With B3LYP, we obtain for Ba3 Sb3 Y1 (C2/c, No. 15) a calculated widest gap near the Fermi level of 1.292 eV and a calculated gap between filled and empty levels of 1.292 eV. Calculations on Fe substituting for Mg in MgCu2SiS4 (Pmn21) (1 in 4) with PBEsol (remark: doubtful) yield a calculated widest gap near the Fermi level of 0.427 eV. In the lab, undoped MgCu2SiS4 (Pmn21) shows a band gap of 3.2 eV (powder, UV/Vis/NIR diffuse reflectance). With HSE06, we obtain for Cd3 Hg2 S8 Zn3 (P3m1, No. 156) a calculated widest gap near the Fermi level of 1.583 eV and a calculated gap between filled and empty levels of 1.583 eV. With HSE06, we obtain for a neutral vacant Ag site in Ag1 Cl2 Cs1 (P4/nmm, No. 129) (32-atom cell) a calculated widest gap near the Fermi level of 2.945 eV and a largest spin moment on one atom of 0.101 μB. Measurements on undoped Ag1 Cl2 Cs1 (Cmcm) find an optical gap of 4.17 eV (powder, UV-vis spectrum). Calculations on orthorhombic zinc silicon nitride with DD-RSH-CAM yield a calculated widest gap near the Fermi level of 5.609 eV and a calculated gap between filled and empty levels of 5.609 eV. With HSE06, we obtain for substitutional Ru on the Zr site in c-trizirconium tetranitride (I-43d, No. 220) (1 in 12) (remark: doubtful) a calculated widest gap near the Fermi level of 0.885 eV. In experiments on undoped Zr3N4 (cubic Th3P4 type, I-43d), the band gap is 1.6 eV (direct; spectroscopy combined with theory, soft X-ray spectroscopy). With DSH, we obtain for Cu substituting for Ge in GeF2 (P212121) (1 in 8) (remark: doubtful) a calculated widest gap near the Fermi level of 6.579 eV. Calculations on substitutional Zn on the Cu site in Cu1 O3 Y1 (Pbcm, No. 57) (1 in 8) with HSE06 yield a calculated widest gap near the Fermi level of 1.487 eV, a calculated gap between filled and empty levels of 1.487 eV, a net spin moment of the cell of 1 μB and a largest spin moment on one atom of 0.247 μB. Calculations on substitutional Al on the Ga site (site 5 of 7) in As3 Ga7 P3 Sb1 (R3m, No. 160) (1 in 21) with HSE06 yield a calculated widest gap near the Fermi level of 0.618 eV and a calculated gap between filled and empty levels of 0.618 eV. Calculations on Ba2 Ge1 P2 (P21/c, No. 14) with HSE06 yield a calculated widest gap near the Fermi level of 0.944 eV and a calculated gap between filled and empty levels of 0.944 eV. Calculations on substitutional Sn on the Zr site in Ge1 O5 Sr1 Zr1 (C2/c, No. 15) (1 in 4) with DD-r2SCANH yield a calculated widest gap near the Fermi level of 6.827 eV and a calculated gap between filled and empty levels of 6.827 eV. Calculations on substitutional Bi on the Hg site in Cd1 Hg1 Mg2 Te4 (P3m1, No. 156) (1 in 4) with HSE06 (remark: doubtful: the k-mesh, or the interpolation on it, may be too coarse) yield a calculated widest gap near the Fermi level of 0.979 eV, a net spin moment of the cell of 0.000 μB and a largest spin moment on one atom of 0.000 μB.